DFT results

* hafnium dioxide (space group Pbcn): r²SCAN V/N 12.3 A^3/atom; vs experiment: HfO2 (P21/c): volume = 11.53 Å³/atom (diffraction)